Calculated properties

Calculations on La2NiScO6 (space group P21/c) (double counting: following, kelvin: 600) with PBEsol+DMFT at 600 K yield a magnetic ions' share of the states at the poorer edge of that gap of 45 %.
Calculations on delafossite copper tantalum nitride (space group R3̄m) with HSE06 hybrid DFT yield a calculated band gap of 1.62 eV. In experiments on it, the band gap is 1.5 eV (delafossite, powder, diffuse reflectance).
With r2SCAN meta-GGA, we obtain for Y2Ni2Ga (space group Immm) a net moment of 0.00 μB per atom.
With r2SCAN meta-GGA, we obtain for orthorhombic AuTlS₂ (space group Pmmm) a density of 7.51 g/cm³, an energy above competing phases of 32 meV/atom, a cohesive energy of 3.08 eV/atom and a states at Fermi level of 0.09 per eV per atom.
With r2SCAN+rVV10, we obtain for orthorhombic BeB₂C₂ (space group Pmmn) a volume of 7.7 Å³ per atom.
With r2SCAN meta-GGA, we obtain for Sr3SnSe4 (space group R3m) an electronic permittivity by r2SCAN of 7.18.
With r2SCAN+rVV10, we obtain for rhombohedral magnesium thioaluminate (MgAl₂S₄) (space group R3̄m) an energy of formation of -1.38 eV per atom.
With DFT (PBE), we obtain for orthorhombic gadolinium borate (GdBO₃) (space group Pnma) a density of 6.31 g/cm³, an energy above competing phases of 48 meV/atom and a cohesive energy of 6.88 eV/atom.
With r2SCAN meta-GGA, we obtain for tetragonal RhFe₆P (space group I4/mmm) a volume of 12.3 Å³ per atom.
Calculations on Pd2In3 (space group P-3m1) with r2SCAN meta-GGA yield a net moment of 0.00 μB per atom.
With r2SCAN meta-GGA, we obtain for cubic BeMgRb₂F₆ (space group Fm3̄m) a density of 4.38 g/cm³, an energy above competing phases of 193 meV/atom and a cohesive energy of 4.50 eV/atom.
Calculations on orthorhombic HgRbF₄ (space group Cmmm) with HSE06 hybrid DFT yield an energy of formation of -1.73 eV per atom.
With r2SCAN+U, we obtain for rhombohedral Ni₃Zn₂TeO₈ (space group R3̄m) a density of 6.10 g/cm³ and an energy above competing phases of -14 meV/atom.
Calculations on Na2Pb2Ge2O7 (space group P-3) with r2SCAN meta-GGA yield a volume of 15.3 Å³ per atom.
Calculations on monoclinic Cs₂PtAu₂C₄N₄ (space group C2/m) with r2SCANh yield a volume of 24.0 Å³ per atom.
With r2SCAN meta-GGA, we obtain for tetragonal CrMnKTe₂ (space group I4̄m2) a volume of 28.9 Å³ per atom.
Calculations on tetragonal Fe₂CsO₄ (space group I4̄) with r2SCAN+U yield a largest atomic moment of 3.69 μB, a magnetisation of 0.09 T and a lead of parallel spins over the best other order of -131 meV per magnetic atom.
Calculations on Pd4Se3S (space group P42/nmc) with r2SCAN meta-GGA yield an energy of formation of -0.38 eV per atom.
With r2SCAN meta-GGA, we obtain for Sr3FeN3 (space group P63/m) a largest atomic moment of 1.69 μB, a magnetisation of 0.00 T, a size of the spin polarisation at Fermi level of 0.0 % and a lead of parallel spins over the best other order of -62 meV per magnetic atom.
Calculations on cubic CoRb₂F₆ (space group Fm3̄m) with r2SCAN+U yield a density of 3.82 g/cm³.
With r2SCAN meta-GGA, we obtain for a L21 InNi₂Sc(110) slab (spin-paired calculation) a surface energy of 1.44 J/m².
With optB86b-vdW, we obtain for orthorhombic PtK₄Te₄ (space group Pmmm) an energy of formation of -0.76 eV per atom.
Calculations on monoclinic Ta₃As₂O₁₀F (space group C2) with DFT (PBEsol) yield a volume of 14.8 Å³ per atom.
With r2SCAN meta-GGA, we obtain for cubic CdNi₄Lu (space group F4̄3m) a net moment of 0.00 μB per atom.